| Formula | Space group | Case | Method | Remark | Result | experiment |
|---|---|---|---|---|---|---|
| orthorhombic C1 Hf3 N3 V1 | #38 | no spin | PBE | - | density of electronic states g(E) within roughly 0.4 eV on either side of the Fermi level 0.410 states/eV per atom; energy relative to the ferromagnetically initialized configuration 28.89 meV per V atom | - |
| trigonal Al2 C4 Mo3 Ti3 | #164 | - | TPSS | doubtful: the average over energy may be far from the value at the Fermi level itself, and can even change the other way | density of electronic states g(E) within roughly 0.4 eV on either side of the Fermi level 0.449 states/eV per atom | - |
| orthorhombic Cd1 Mg1 O6 W2 | #31 | - | SCAN | - | density of electronic states g(E) within roughly 0.4 eV on either side of the Fermi level 0.342 states/eV per atom | - |
| hexagonal Mn6 Sc1 Sn6 | #191 | no spin | LDA (VWN) | doubtful | density of electronic states g(E) within roughly 0.4 eV on either side of the Fermi level 1.649 states/eV per atom | - |
| orthorhombic Ge1 Pd2 | #62 | - | LDA (VWN) | - | density of electronic states g(E) within roughly 0.4 eV on either side of the Fermi level 0.224 states/eV per atom | - |
| orthorhombic Fe1 Mn1 Pd2 | #47 | - | r2SCAN | - | density of electronic states g(E) within roughly 0.4 eV on either side of the Fermi level 0.511 states/eV per atom; largest local magnetic moment (spin contribution) 3.960 μ_B | - |
| Ga6P2As3Sb | P3m1 | on the lattice of In6P2As3Sb | r2SCAN | - | density of electronic states g(E) within roughly 0.4 eV on either side of the Fermi level 0.336 states/eV per atom | - |
| tetragonal VMoO5 (vanadyl molybdate) | #85 | +3.6% shear strain between [001] and [110] | PBEsol | doubtful: the cells may differ in a second way, such as a distortion that only some of them made, so their differences needn't come from the stated change | density of electronic states g(E) within roughly 0.4 eV on either side of the Fermi level 0.251 states/eV per atom; DOS spin polarization near EF 22.95 %; largest local magnetic moment (spin contribution) 0.537 μ_B | unstrained VMoO5 (P4/n): ordered moment = 0.41 μB (for V, 2 K, neutron powder diffraction) |
| tetragonal Lu1 Ni4 P2 | #136 | +1.5% biaxial strain in the (100) plane | r2SCAN | - | density of electronic states g(E) within roughly 0.4 eV on either side of the Fermi level 0.672 states/eV per atom; E(ε) − E(0) 4.646 meV per atom; average in-plane stress (tensile positive) 3.979 GPa | - |
| monoclinic C6 Hf1 Ta5 | #12 | +2.25% shear strain between [010] and [001] | PBE | - | density of electronic states g(E) within roughly 0.4 eV on either side of the Fermi level 0.300 states/eV per atom; E(ε) − E(0) 3.947 meV per atom; shearing stress (τ) 4.917 GPa | - |
| hexagonal Ge3 W5 | #193 | - | r2SCAN | - | density of electronic states g(E) within roughly 0.4 eV on either side of the Fermi level 0.663 states/eV per atom | - |
| rhombohedral C6 Ge1 Si7 | #160 | at 3 GPa | GFN1-xTB (tight binding) | - | density of electronic states g(E) within roughly 0.4 eV on either side of the Fermi level 0.170 states/eV per atom | - |
| orthorhombic C4 Hf2 Nb1 Ta1 | #74 | Imma order with 62% unlike pairs | revPBE | - | density of electronic states g(E) within roughly 0.4 eV on either side of the Fermi level 0.278 states/eV per atom | - |
| hexagonal Co4 Nb1 W1 | #187 | +2.4% shear strain between [0001] and [1-100] | PBEsol | - | density of electronic states g(E) within roughly 0.4 eV on either side of the Fermi level 1.483 states/eV per atom; E(ε) − E(0) 2.048 meV per atom; shearing stress (τ) 2.282 GPa | - |
| tetragonal Cs1 Nb2 O7 Tl1 | #123 | at 4 GPa | optB88-vdW | - | density of electronic states g(E) within roughly 0.4 eV on either side of the Fermi level 0.260 states/eV per atom | - |
| cubic N4 V1 Zr3 | #221 | +1% biaxial strain in the (001) plane, other dimensions held | RPBE | - | density of electronic states g(E) within roughly 0.4 eV on either side of the Fermi level 0.258 states/eV per atom; largest local magnetic moment (spin contribution) 1.987 μ_B | - |
| monoclinic Ge3 Mo1 Si7 W4 | #8 | - | PBE | - | density of electronic states g(E) within roughly 0.4 eV on either side of the Fermi level 0.163 states/eV per atom | - |
| orthorhombic Hf3 O8 W1 | #65 | - | SCAN | doubtful | density of electronic states g(E) within roughly 0.4 eV on either side of the Fermi level 0.496 states/eV per atom | - |
| tetragonal Co2 Ir1 | #139 | at 2.5 GPa | PBE | - | density of electronic states g(E) within roughly 0.4 eV on either side of the Fermi level 1.309 states/eV per atom; largest local magnetic moment (spin contribution) 1.490 μ_B | - |
| cubic palladium diselenide | - | +3% biaxial strain in the (001) plane | vdW-DF-cx | - | density of electronic states g(E) within roughly 0.4 eV on either side of the Fermi level 0.554 states/eV per atom | - |
| monoclinic C2 N4 Nb3 Ta3 | #8 | - | r2SCAN | - | density of electronic states g(E) within roughly 0.4 eV on either side of the Fermi level 0.329 states/eV per atom | - |
| Pb2SnNb3O9 | P-3m1 | +1.6% biaxial strain in the (0001) plane | optB88-vdW | - | density of electronic states g(E) within roughly 0.4 eV on either side of the Fermi level 0.354 states/eV per atom | - |
| monoclinic Hf3 Sc1 Si8 Ti4 | #6 | +0.8% biaxial strain in the (001) plane | PBEsol | - | density of electronic states g(E) within roughly 0.4 eV on either side of the Fermi level 0.406 states/eV per atom; E(ε) − E(0) 1.944 meV per atom; average in-plane stress (tensile positive) 2.433 GPa | - |
| monoclinic C2 Ge4 Pb1 Si5 | #8 | +1.5% biaxial strain in the (001) plane | r2SCAN | - | density of electronic states g(E) within roughly 0.4 eV on either side of the Fermi level 0.091 states/eV per atom; E(ε) − E(0) 5.280 meV per atom; average in-plane stress (tensile positive) 3.016 GPa | - |